DFT results

According to PET-MAD-S 1.6 (machine-learned potential), BiTaO4 (Cmmm) has a V/N of 14.1 Å³/atom. When BiTaO4 (Pnna) is measured, the volume is 13.72 Å³/atom (diffraction).
At the LAK level, Ge2Hg3K2S8 (C2) (under uniaxial strain of -1.5% in the [100] direction) shows a calculated band gap E_g of 2.03 eV. When unstrained Ge2Hg3K2S8 (C2) is measured, the band gap is 2.7 eV.
At the LAK level, Ti2TaVSi8 (C222) (remark: doubtful: it includes the strain energy of another functional's geometry) shows a heat of formation of -0.38 eV per atom.
At the MACE-MPA-0 (machine-learned potential) level, CoCuIn (P3m1) shows a heat of formation of 0.25 eV per atom.
According to PBEsol, IrPd (R-3m) (under biaxial strain of +1.2% in the (0001) plane) has an a-axis lattice constant of 2.758 Å, a c lattice constant of 26.41 Å, a ρ of 17.11 g/cm³, a mean distance to the closest neighbouring atom of 2.690 Å, a distance from palladium to the closest atom in its first coordination shell of 2.727 Å and a longest Pd bond length in the first coordination shell of 2.758 Å.
According to PBE+U, CrF10K2V (Pmc21) has an a-axis lattice constant of 5.672 Å, a cell parameter along the b axis of 7.668 Å and a c lattice constant of 10.13 Å.
According to PBE, BiF6KRb2 (Fm-3m) has a directionally averaged hole effective mass (harmonic mean) of 1.971 m₀.
According to PBEsol, Be (P63/mmc) (under biaxial strain of +0.8% in the (0001) plane) has a calculated band gap E_g of 0.00 eV. Measurements on unstrained Be (P63/mmc) find a band gap of 0 eV (a metal, no gap).
According to vdW-DF-cx, WO3 (Cmcm) (+2.4% biaxial strain in the (010) plane) has a conduction-band effective mass of 0.32 m₀. In the lab, unstrained WO3 (P21/c) shows an electron mass of 0.9 m_e (298 K, approximate value).
At the PBEsol level, Ni2MnGa (I4/mmm) (+3% uniaxial strain along [100]) shows a mean density of states in a window of roughly ±0.2 eV centred on E_F of 0.550 states/eV per atom, an average electron speed at the Fermi level of 4.031 10⁵ m/s, an electron spin polarization in an energy window around E_F of -13.46 %, a maximum atom-resolved spin moment of 3.140 μB, a total energy per atom referenced to zero strain of 4.552 meV per atom and a uniaxial stress (tension positive) of 3.742 GPa. Measurements on unstrained Ni2MnGa (L2_1, Fm-3m) find an ordered moment of 3.86 μB (for Mn).
At the PBEsol level, C2SiZr (P3m1) (under biaxial strain of -0.8% in the (0001) plane) shows a lowest zone-center optical phonon frequency (negative if imaginary) of -42.98 cm^-1.
According to PBEsol, SnGe6Si (Cm) (+3% biaxial strain in the (001) plane, other dimensions held) has a mean density of states in a window of roughly ±0.2 eV centred on E_F of 0.056 states/eV per atom and an average in-plane stress (tensile positive) of 4.106 GPa.
At the PBEsol level, ZrSi4C5 (P3m1) shows a V/N of 11.4 Å³/atom.
According to PET-MAD-S 1.6 (machine-learned potential), A15 IrV3 (Pm-3n) has a V/N of 13.4 Å³/atom. When it is measured, the volume is 13.70 Å³/atom (diffraction).
At the PBE level, Pt3Ni2Ge2Si3 (Cmmm) (at 4 GPa) shows a calculated band gap E_g of 0.00 eV.
According to PBE, CrGe2Si2W (Amm2) (under biaxial strain of +3% in the (001) plane) has a V/N of 14.5 Å³/atom.
According to PBEsol, AlB2 (P6/mmm) (under biaxial strain of +0.75% in the (10-10) plane) (remark: without LO-TO splitting) has a highest Γ-point phonon frequency of 984 cm^-1. Measurements on unstrained AlB2 (hexagonal AlB2-type, P6/mmm) find a highest zone-centre phonon of 980 cm⁻¹ (Raman scattering).
According to HSE06@PBE, AgBr6Li2Sb (Fm-3m) has a calculated band gap E_g of 1.51 eV.
At the PBE level, a 2D sheet of InSbSe3 (remark: doubtful) shows an ionisation energy of 5.82 eV.
At the HSE06@PBE level, Br5CsFPdRb (Imm2) shows a calculated direct band gap of 1.845 eV.
According to PBE, CoFe (R-3m) has a magnetic moment per atom of 1.96 μB/atom. When CoFe (phase not stated) is measured, the saturation moment per atom is 2.4 μB (293 K).
At the PET-MAD-S 1.6 (machine-learned potential) level, ordered Ge0.25Si0.75O2 (P2/m) (under uniaxial strain of +3% in the [100] direction) shows a V/N of 8.3 Å³/atom.
According to AM05, CoFe2Ni2Pd3 (Pmmm) has a magnetic moment per atom of 1.26 μB/atom.
At the r²SCAN level, Al5InN6 (P2/m) (remark: doubtful) shows a conduction-band effective mass of 0.37 m₀.